| crystal | symmetry | case | theory | result | measured |
|---|---|---|---|---|---|
| LuMoO4 | #15 | - | r2SCAN+rVV10 | calculated density 7.98 g cm⁻³; formation energy with respect to competing phases 11 meV atom⁻¹; atomization energy per atom 6.61 eV per atom | - |
| FeNi7 | #225 | (100) slab | r²SCAN | surface energy σ 2.6 J/m2 | - |
| KCaI3 | Cmcm | - | r²SCAN | calculated density 3.75 g cm⁻³; formation energy with respect to competing phases -1 meV atom⁻¹; atomization energy per atom 3.14 eV per atom | density 3.81 g/cm³ |
| ZnCN2 | #122 | - | HSE | formation energy -0.1 eV per atom | - |
| Ga2GeTe | #122 | start: r²SCAN | GW (G0W0 from r2SCAN) | calculated band gap Eg 1.0 eV | - |
| ThHf4C5 | #166 | - | r²SCAN | G 154 GPa; elastic modulus (E) 373 GPa | - |
| PtSbI | P42/mmc | - | r2SCAN+rVV10 | G 18 GPa; elastic modulus (E) 47 GPa | - |
| Ti3Mn | #225 | - | r²SCAN | cell volume per atom 17 Å³/atom | - |
| YInO3 | #185 | (11-20) slab | r2SCAN+rVV10 | surface energy σ 1.2 J/m2 | - |
| LaTe3 | #63 | (010) slab | r2SCAN+rVV10 | surface energy σ 0.2 J/m2 | - |
| beta-Sr2SiO4 | P21/c | - | r²SCAN | calculated density 4.54 g cm⁻³; formation energy with respect to competing phases -59 meV atom⁻¹; atomization energy per atom 6.10 eV per atom | Sr2SiO4 (orthorhombic, Pnma): density 4.5 g/cm³ (298 K) |
| pyrite-type ZnSe2 | - | start: HSE06 | G0W0 from HSE06 with spin-orbit coupling | calculated band gap Eg 1.9 eV | - |
| gamma-AgI | - | - | r2SCAN+rVV10, averaged at 300 K | mean hole effective mass mh* 0.82 m₀ | - |
| Ca2Ir2Zn | #71 | - | r²SCAN | calculated density 8.62 g cm⁻³; formation energy with respect to competing phases 25 meV atom⁻¹; atomization energy per atom 4.47 eV per atom; DOS at the Fermi level 0.44 per eV per atom | - |
| β-InSe | - | - | HSE06+D3 | cell volume per atom 28 Å³/atom | - |
| beta-Rb2CO3 | - | - | r²SCAN | cell volume per atom 19 Å³/atom | volume 19.13 Å³/atom (diffraction) |